DFT results

When the (110) surface of fluorite-type CoSi2 [Fm-3m] (7.5 Å film) is calculated with PET-OMat-S (machine-learned potential), the specific surface energy is 1.62 J/m².
We ran PBE+D3(BJ) on a 2D sheet of monoclinic Cl₆LuY [C2] (4 monolayers) and found that its cleavage energy is 0.17 J/m².
As measured, bulk Al2O3 (phase not stated) has a band gap of 8.7 eV (approximate value). When the (11-20) surface of Al2O3 [R3m] (7.6 Å film) is calculated with HSE06@PBE, the computed band gap Eg is 4.97 eV.
We ran DFT (r2SCAN) on a neutral Mg-on-Zn antisite defect (Mg_Zn) (site 2 of 2) in trigonal CdMg₃Se₆Zn₂ [P3m1] (36-site supercell, all Δμ = 0 relative to the elemental phases) and found that its formation energy E_f is -1.35 eV.
In experiments on H2Ti (Fm-3m), the volume is 7.42 Å³/atom (diffraction). We ran SevenNet-l3i5 (machine-learned potential) on delta-H₂Ti [Fm3̄m] and found that its atomic volume is 7.2 Å³ per atom.
When PdZnAl4 [I422] is calculated with PET-OMat-S (machine-learned potential), the single-crystal elastic constant C44 is 10.55 GPa, the Poisson's ratio from the Hill-averaged bulk and shear moduli is 0.406, the isotropic aggregate VP is 5.026 km/s, the transverse wave speed cT in a polycrystalline solid is 2.000 km/s and the elastic Debye temperature θD is 266.2 K.
When rhombohedral ordered In₀.₅GaAl₀.₅O₃ [R3] is calculated with SevenNet-0 (machine-learned potential), the bulk modulus B0 is 185 GPa.
We ran PW91 on GeFe2O4 [Fd-3m] (remark: doubtful: it includes the strain energy of another functional's geometry) and found that its formation energy from the elements is -1.38 eV atom⁻¹.
When orthorhombic ordered Cs₀.₅Rb₀.₅O [Imm2] is calculated with DFT (r2SCAN), the atomic volume is 24.3 Å³ per atom.
When a tetragonal NiRu(110) slab [P4/mmm] (slab thickness = 12.8 Å) is calculated with DFT-PBE, the specific surface energy is 2.51 J/m².
We ran DFT-PBE on a CaC2-type BaO₂(001) slab (slab thickness = 13.7 Å) and found that its IP is 4.42 eV.
We ran DFT-PBEsol on an orthorhombic NiSi₂Ti(100) slab [Pmn2₁] (slab thickness = 9.5 Å) and found that its average DOS within approximately ±0.2 eV of the Fermi level is 0.481 states/eV per atom.
When the (100) surface of NiFe [C2] (8.1 Å film) is calculated with DFT-PBEsol, the magnetic moment is 1.67 μ_B/atom.
We ran PBE+D3(BJ) on an orthorhombic Ga₂InN₃(100) slab [Cmc2₁] (slab thickness = 5.0 Å) and found that its computed band gap Eg is 1.16 eV.
We ran PBE+D3(BJ) on monoclinic ordered H₂Mg₀.₅Cd₀.₅O₂ [C2/m] and found that its formation energy from the elements is -1.43 eV atom⁻¹.
We ran DFT (LDA) on Al5InGa2Te3Se5 [Pm] and found that its atomic volume is 26.8 Å³ per atom.